{"compound": "In2Al5As5Sb2", "space_group": "Cm", "system": "neutral Sb vacancy (site 2 of 2), 42-atom cell", "method": "HSE06 hybrid DFT", "remark": "doubtful", "theoretical largest E_g near the Fermi energy [eV]": 0.355, "total spin moment per cell [μB]": 1}
{"compound": "thortveitite (scandium disilicate)", "method": "DD-RSH-CAM", "theoretical largest E_g near the Fermi energy [eV]": 8.633, "theoretical ε(lowest unoccupied) − ε(highest occupied) [eV]": 8.633}
{"compound": "AgAlO2", "space_group": "Pna21", "system": "S substituting for O (3-fold site), 1 in 16", "experimental value": "undoped AgAlO2 (Pna21): band gap 2.95 eV (powder)", "method": "HSE06 hybrid DFT", "theoretical largest E_g near the Fermi energy [eV]": 1.893, "theoretical ε(lowest unoccupied) − ε(highest occupied) [eV]": 1.893}
{"compound": "Cd6HgS4Se3", "space_group": "R3m", "system": "Zn at the Cd position (ZnCd) (site 4 of 6), 1 in 18", "method": "HSE06 hybrid DFT", "theoretical largest E_g near the Fermi energy [eV]": 1.351, "theoretical ε(lowest unoccupied) − ε(highest occupied) [eV]": 1.351}
{"compound": "Ni2SiO4 (nickel(II) orthosilicate)", "space_group": "Fd-3m", "system": "C at the Ni position (CNi), 1 in 16", "method": "r²SCAN+rVV10", "theoretical largest E_g near the Fermi energy [eV]": 1.752, "theoretical ε(lowest unoccupied) − ε(highest occupied) [eV]": 1.752}
{"compound": "B6P5As", "space_group": "Cm", "system": "neutral missing P atom (VP) (site 4 of 5), 24-atom cell", "method": "r2SCAN meta-GGA", "remark": "doubtful: the cell, or its vacuum, may be too small for this result", "theoretical largest E_g near the Fermi energy [eV]": 1.151, "theoretical ε(lowest unoccupied) − ε(highest occupied) [eV]": 1.151}
{"compound": "HgTeSe2", "space_group": "C2/m", "system": "neutral missing Te atom (VTe), 36-atom cell", "method": "HSE06+D3(BJ)", "theoretical largest E_g near the Fermi energy [eV]": 0.974, "theoretical ε(lowest unoccupied) − ε(highest occupied) [eV]": 0.000}
{"compound": "KThCuS3", "space_group": "Cmcm", "system": "neutral missing S atom (VS) (5-fold site), 36-atom cell", "experimental value": "undoped KThCuS3 (Cmcm): optical gap 2.95 eV (at an unstated temperature, by optical spectroscopy)", "method": "HSE06 hybrid DFT", "theoretical largest E_g near the Fermi energy [eV]": 1.517, "theoretical ε(lowest unoccupied) − ε(highest occupied) [eV]": 1.517}